DFT results

Measurements on Sb2Te3 (R-3m) find a volume of 31.97 Å³/atom (302 K, diffraction). With PBE+D3(BJ), we obtain for Sb2Te3 (R-3m) an average volume per atom of 31 Å3/atom.
With r2SCAN, we obtain for PdNi3Si4 (Pm) (+1.2% uniaxial strain along [001]) an average volume per atom of 13 Å3/atom.
Calculations on Sn5Si7 (P3m1) (+1.6% biaxial strain in the (10-10) plane) with PBE yield an average volume per atom of 27 Å3/atom.
With PBE, we obtain for Cd5Pd5Sr2 (P-6m2) (-1.2% biaxial strain in the (0001) plane) an average volume per atom of 22 Å3/atom.